Computed values

crystal, symmetry, system, method, remark, result, experimental value
TiPtSi, Pnma, "(001) surface, 7.3 Å film", r²SCAN+SOC, doubtful: it includes the strain energy of another functional's geometry, surface energy γ 2.39 J m-2, -
A15 Zr3Sn, -, "Sb on the Sn site, 1 in 8", DFT-r2SCAN, -, lattice parameter along the a axis 5.633 Å; ⟨d⟩ from the doped site to its 12 NNs 3.131 Å; ΔV_atom/V_atom -0.108 %, -
BiSb, R3m, "(11-20) surface, 8.9 Å film", DFT-PBE, -, VBM depth below vacuum 4.30 eV, -
hexagonal Ni3Sn, -, "(0001) surface, 4.2 Å film", DFT-r2SCAN, -, work function Φ 4.69 eV, -
ZnSiO3, C2/m, "(100) surface, 11.8 Å film", AM05, -, VBM depth below vacuum 6.23 eV, -
Pb2PF, "R-3m, #166", -, DFT-r2SCAN, doubtful: it includes the strain energy of another functional's geometry, ΔHf -0.95 eV per atom, -
chalcopyrite CuAlS2, -, "(110) surface, 5.7 Å film", DFT (LDA), -, VBM depth below vacuum 5.78 eV, -
SrZrTe6, "Amm2, #38", "2D form, 1 layer", DFT-PBE, doubtful, work function Φ 3.61 eV, -
GaSc5N6, P-6m2, "neutral Sc vacancy (site 2 of 3), 36-atom cell", DFT-HSE06, "doubtful: the moment doesn't fit the electron count, so bands are partly filled on this k-mesh", calculated largest spacing between adjacent energy levels near the Fermi level 1.537 eV; calculated highest occupied to lowest unoccupied eigenvalue gap 0.000 eV; net magnetic moment of the simulation cell (spin only) 2.5 Bohr magnetons; maximum local spin moment 0.441 Bohr magnetons, -
Cd3ZnSe2Te2, "P3m1, #156", "(11-20) surface, 11.1 Å film", PBE0@PBE, -, electron affinity 3.64 eV, -
Mg2CdIn2SiO8, "Cm, #8", -, DFT-PBE, -, V/N 12.4 A^3/atom, -
Cs2SnBr2I4, "Imm2, #44", "(110) surface, 13.7 Å film", DFT-PBE, -, electron affinity 5.06 eV, -
tungstenite (WS2), "P63/mmc, #194", -, rev-vdW-DF2, -, ΔHf -0.97 eV per atom, "formation enthalpy -259.4 kJ/mol (C7, 298.15 K)"
InSb, -, "neutral missing Sb atom, 32-atom cell, Sb-rich", DFT-PBEsol, doubtful, formation energy E_f 2.39 eV, -
Bi-I, -, "(11-20) surface, 4.5 Å film", DFT (LDA), -, surface energy γ 0.43 J m-2, Bi (phase not stated): mean surface energy 0.55 J/m² (523 K)
K3P, "P63/mmc, #194", "(0001) surface, 15.2 Å film", DFT-PBE, -, ⟨dNN⟩ 3.345 Å; slab thickness d between the centres of the outermost atoms 13.65 Å; shortest nearest-neighbor distance 3.300 Å, -
GaAlO3, "Cc, #9", -, HSE06@PBE, -, calculated smallest direct gap 5.229 eV, "GaAlO3 (alloy, R-3c): band gap 6.45 eV (film, XPS energy-loss onset)"
tetragonal CaTiO3, "I4/mcm, #140", -, SevenNet-l3i5+D3(BJ) (machine-learned potential), -, ΔHf -3.22 eV per atom, "CaTiO3 (Pnma): formation enthalpy -1660.6 kJ/mol, or -3.4422 eV/atom (298 K)"
In3GaP4, "Cm, #8", "(010) surface, 8.1 Å film", DFT-r2SCAN, -, electron affinity 3.67 eV, -
InTe, "I4/mcm, #140", "(101) surface, 8.1 Å film", DFT-PBEsol, -, ⟨dNN⟩ 2.864 Å; slab thickness d between the centres of the outermost atoms 6.231 Å; shortest nearest-neighbor distance 2.652 Å, -
Mg3Ag5, "C222, #21", -, PET-OMAD-S (machine-learned potential), -, Debye temperature from elastic constants 249.7 K, -
PdAs2, -, "(001) film, about 9 Å thick, with P for the outermost As", DFT-PBEsol, -, work function Φ 4.83 eV, -
CoNi4Si10, Immm, "neutral Ni vacancy (site 1 of 2), 30-atom cell", DFT-PBEsol, -, mean radial displacement of the defect's first coordination shell (positive outward) -0.107 Å; greatest distance moved by any host atom 0.143 Å, -
Cd3Hg3S2Se4, "P3m1, #156", "Sb on the Se site (site 2 of 4), 25% Sb", DFT-r2SCAN, doubtful, net magnetic moment of the simulation cell (spin only) 0.251 Bohr magnetons; maximum local spin moment 0.093 Bohr magnetons, -